At the r²SCAN+U level, Mg2Ni2Ta2O9 (P-3c1, No. 165) shows a proportion of the positive part of the thermal expansion coefficient α at 300 K cancelled by phonons with Grüneisen parameter γ < 0, from r2SCAN with a Hubbard U correction of 0.00 % and an average linear thermal expansivity at T = 300 K from a full QHA calculation with r2SCAN+U of 8.3 ×10⁻⁶ K⁻¹.

At the r²SCAN+U level, PbMn2O6 (P-31m, No. 162) shows a proportion of the positive part of the thermal expansion coefficient α at 300 K cancelled by phonons with Grüneisen parameter γ < 0, from r2SCAN with a Hubbard U correction of 1 %, an average linear thermal expansivity at T = 300 K from a full QHA calculation with r2SCAN+U of 6.3 ×10⁻⁶ K⁻¹ and a thermoelastic relaxation strength at 300 K (r2SCAN+U) of 6.39 parts per thousand.

As measured, FeBO3 (R-3c) has a linear thermal expansion coefficient of 8 10⁻⁶/K (powder, 295 to 903 K, high-temperature X-ray diffraction). According to r²SCAN+U, calcite-type iron(III) borate has a proportion of the positive part of the thermal expansion coefficient α at 300 K cancelled by phonons with Grüneisen parameter γ < 0, from r2SCAN with a Hubbard U correction of 0.00 %, an average linear thermal expansivity at T = 300 K from a full QHA calculation with r2SCAN+U of 6.5 ×10⁻⁶ K⁻¹, a maximum directional thermal expansion coefficient at 300 K (r2SCAN+U) of 12.5 ×10⁻⁶ K⁻¹, a lowest eigenvalue α_min of the thermal expansion tensor (r2SCAN+U, T = 300 K) of 3.2 ×10⁻⁶ K⁻¹ and a lowest axial thermal expansivity at 300 K from r2SCAN with a Hubbard U correction of 3.2 ×10⁻⁶ K⁻¹.

According to r²SCAN+U, nickel orthogermanate (Fd-3m, No. 227) has a proportion of the positive part of the thermal expansion coefficient α at 300 K cancelled by phonons with Grüneisen parameter γ < 0, from r2SCAN with a Hubbard U correction of 0.00 % and an average linear thermal expansivity at T = 300 K from a full QHA calculation with r2SCAN+U of 6.1 ×10⁻⁶ K⁻¹.